1. ReB4 [P63/mmc]: RPBE B0 300 GPa
2. MnWO4 [P2/c]: r2SCAN+rVV10, under hydrostatic pressure B0 144 GPa; vs experimental value: bulk modulus 131 GPa (single crystal, high-pressure single-crystal diffraction of Macavei and Schulz)
3. hcp Cd [P6_3/mmc, No. 194]: r2SCANh, Reuss's bound, as under hydrostatic pressure B0 47 GPa; vs experimental value: bulk modulus 47.7 GPa
4. hexagonal LuMnO3 [P6_3cm, No. 185]: PET-OMat, Reuss's bound at 300 K, on a structure that the potential relaxed and DFT didn't B0 150 GPa